First-principles data

According to r2SCAN meta-GGA, Pt2AuCu (P4/mmm) (on the lattice of Ni2AuCu) (remark: without LO-TO splitting) has a maximum zone-center phonon frequency (no LO-TO splitting) of 288 cm⁻¹.
At the rSCAN level, NbVAu2 (P4/mmm) ((110) plane strained biaxially by +1.5%) shows a calculated energy band gap of 0.00 eV.
According to MACE-MPA-0 (machine-learned potential), Be2SnZn2Te5 (Imm2) (remark: without LO-TO splitting) has a maximum zone-center phonon frequency (no LO-TO splitting) of 494 cm⁻¹.
According to DFT-LDA, sodium peroxide (Immm) has an electron effective mass of 0.73 mₑ.
According to CHGNet 0.3.0 (machine-learned potential), Ti2Se (P6_3/mmc) (in the Hf2Se lattice) has a frequency of the lowest Γ-point optical mode (negative values denote imaginary frequencies) of 23.65 cm⁻¹.
According to AM05, MgHfZnGa (Pmmm) has an atomic volume of 17.1 A^3/atom.
At the HSE06 hybrid DFT level, In3AlNSb3 (Cm) shows a ΔEf of -0.05 eV per atom.
At the r2SCAN0 level, CsSiS3 (P-1) (+1.5% [100] uniaxial strain) shows a calculated lowest direct bandgap of 4.459 eV.
At the HSE06 hybrid DFT level, Gd3GaC (Pm-3m) shows an average DOS within approximately ±0.4 eV of the Fermi level of 0.367 states/eV per atom, a spin polarization around the Fermi energy of -21.91 % and a maximum atom-resolved spin moment of 7.022 μ_B.
According to r2SCAN+SOC, SrAuSi (P6_3/mmc) has an atomic volume of 24.4 A^3/atom.
At the r2SCAN meta-GGA level, CdThF6 (Fm-3m) shows a direction-averaged optical dielectric constant of 1.971, an isotropically averaged refractive index n(λ → ∞) of 1.404 and an optical birefringence (extraordinary minus ordinary) of 0.000.
At the WC level, ordered Rb0.75K0.25I (Cmmm) ((001) plane strained biaxially by -3%) shows an energy relative to the unstrained structure of 5.685 meV atom⁻¹ and a mean in-plane stress (negative in compression) of -0.679 GPa.
At the AM05 level, CuInSiS4 (I-4) shows an atomic volume of 21.6 A^3/atom.
According to DFT (PBEsol), tellurium (P3_121) (sheared by +1.5% between the [0001] and [1-100] axes) (remark: doubtful: it relaxed to a cell whose proportions differ from the given one's by over 8%; without LO-TO splitting) has a maximum zone-center phonon frequency (no LO-TO splitting) of 127 cm⁻¹. When unstrained Te (crystalline tellurium, P3121) is measured, the highest zone-centre phonon is 142 cm⁻¹ (Raman scattering).
At the r2SCAN meta-GGA level, Cd6TiO8 (Fm-3m) shows an atomic volume of 13.4 A^3/atom.
According to r2SCAN meta-GGA, TaAsO5 (P4/nmm) has a direction-averaged optical dielectric constant of 3.967, an isotropically averaged refractive index n(λ → ∞) of 1.992 and an optical birefringence (extraordinary minus ordinary) of 0.034.
At the vdW-DF3-opt1 level, NaCdP (P6_3/mmc) shows a frequency of the lowest Γ-point optical mode (negative values denote imaginary frequencies) of -70.99 cm⁻¹.
According to revTPSS, indium phosphide (P4_2/mnm) has a calculated lowest direct bandgap of 0.859 eV. In experiments on InP (zincblende, F-43m), the band gap is 1.34 eV (300 K, direct).
At the rVV10 level, PSF3 (Pmn21) (at 1 GPa) shows a calculated lowest direct bandgap of 4.113 eV.
According to r2SCAN meta-GGA, strontium telluride (P6_3/mmc) (external pressure of 4.5 GPa) has an atomic volume of 34.4 A^3/atom.
At the r2SCAN meta-GGA level, Li2Cd2PBi (R3m) shows an atomic volume of 22.7 A^3/atom.
According to r2SCAN meta-GGA, Zn3InAlSe5S (R3) has a calculated density of 4.795 g/cc, a ⟨dNN⟩ of 2.411 Å, a cell parameter a of 6.875 Å, a cell parameter along the c axis of 19.41 Å, an average distance d_avg from Se to the 3 nearest atoms of 2.472 Å and an average distance d_avg from S to the 3 nearest atoms of 2.399 Å.
At the r2SCAN+D3(BJ) level, COTe (R3m) (remark: doubtful: two programs disagree under rev-vdW-DF2) shows an atomic volume of 27.0 A^3/atom.
According to TASK, ZnHfN2 (R-3m) has a directional harmonic mean hole mass ⟨1/mh*⟩⁻¹ of 0.577 mₑ.